Tm4Zr5Fe2As4 [P4/mbm, no. 127] by GGA-PBE → volume 20.3 Å³ per atom
ordered Ti0.5Hf0.5O2 [F-43m, no. 216] by PET-MAD-S 1.6 (machine-learned potential) → volume 26.9 Å³ per atom
CuNiWO4 [Cmcm, no. 63] by PBE+U → volume 11.9 Å³ per atom
Hf2Zr2C3N [R3m], +2% uniaxial strain along [0001] by MACE-MPA-0 (machine-learned potential) → volume 12.8 Å³ per atom
ordered Ge0.375Si0.625 [Amm2, no. 38], -2.4% [010] uniaxial strain by Tersoff (force field) → volume 20.7 Å³ per atom
Ti2MoN3 [I4/mmm, no. 139] by GGA-PBEsol → volume 9.5 Å³ per atom
zinc-blende Sn0.5Ge0.5 by GGA-PBEsol → volume 28.6 Å³ per atom
PdPt5GeSi5 [Pm, no. 6] by MACE-MPA-0 (machine-learned potential) → volume 14.7 Å³ per atom
ordered MnP0.5As0.5 [P-6m2, no. 187] by GGA-PBEsol → volume 13.6 Å³ per atom
wurtzite gallium antimonide by revPBE → volume 31.3 Å³ per atom
TaW3 [Ama2, no. 40], +2.25% [001] uniaxial strain by PET-OMat-S (machine-learned potential) → volume 17.1 Å³ per atom
Li4AgF5 [C2/m, no. 12], (001) in-plane biaxial strain of -1.5% by GGA-PBE → volume 10.4 Å³ per atom
ordered Cd0.5Zn0.5S0.75Se0.25 [P3m1, no. 156], +2.4% [1-100] uniaxial strain by PET-OMat-S (machine-learned potential) → volume 24.2 Å³ per atom
FeSeS [Pmn21, no. 31], (100) in-plane biaxial strain of -2.4% by PET-OMAD-S (machine-learned potential) → volume 13.9 Å³ per atom
Sc2Ni2Sn [P4/mbm, no. 127], -0.75% [001] uniaxial strain by PET-OMAD-S (machine-learned potential) → volume 16.4 Å³ per atom; vs expt.: unstrained Sc2Ni2Sn (P4/mbm): volume = 17.00 Å³/atom (diffraction)
Cs2AgSbCl6 double perovskite [Fm-3m] by GGA-PBE → volume 32.1 Å³ per atom; vs expt.: volume = 30.32 Å³/atom (213 K, diffraction)
2H-silicon carbide [P63mc, no. 186], (0001) in-plane biaxial strain of -1% by r²SCAN → volume 10.2 Å³ per atom; vs expt.: unstrained SiC (P63mc): volume = 10.34 Å³/atom (diffraction)
ordered In0.75Ga0.25N [Cm, no. 8], (001) in-plane biaxial strain of +2.4% by GGA-PBE → volume 15.3 Å³ per atom
Pb7SeTe6 [C2/m, no. 12] by PET-OMat-S (machine-learned potential) → volume 34.7 Å³ per atom
TiSiC2 [P3m1, no. 156] by GGA-PBEsol → volume 11.6 Å³ per atom
ordered In0.4Ga0.2Al0.4P [Cm, no. 8] by PET-OMat-S (machine-learned potential) → volume 22.9 Å³ per atom
ordered Rb0.5K0.5DyS2 [C2/m, no. 12], (001) in-plane biaxial strain of -2% by SevenNet-0 (machine-learned potential) → volume 26.3 Å³ per atom
NiAgCu2 [Pmm2] by PET-OMat-S (machine-learned potential) → volume 13.1 Å³ per atom
ordered Hf0.5Zr0.5 [P-6m2, no. 187] by GGA-PBEsol → volume 22.1 Å³ per atom
WCu [P4/nmm, no. 129], (100) in-plane biaxial strain of -0.8% by PET-MAD-S 1.6 (machine-learned potential) → volume 14.0 Å³ per atom
TaInSe2 [P-6m2, no. 187] by GGA-PBEsol → volume 23.0 Å³ per atom
CoNi [Pm-3m] by MEAM (force field) → volume 11.0 Å³ per atom
ordered Mg0.5Zn0.5O [Cm, no. 8], (100) in-plane biaxial strain of -1% by r²SCAN → volume 11.7 Å³ per atom
Ga5AlP6 [Pm, no. 6] by GGA-PBE → volume 20.9 Å³ per atom
calcium magnesium nitride (CaMg2N2) [P-3m1, no. 164] by PET-OMAD-S (machine-learned potential) → volume 13.0 Å³ per atom
ZrMoN2 [P-6m2, no. 187] by PET-MAD-S 1.6 (machine-learned potential) → volume 10.8 Å³ per atom
BiMn2SbO6 [R3] by MACE-MPA-0 (machine-learned potential) → volume 12.9 Å³ per atom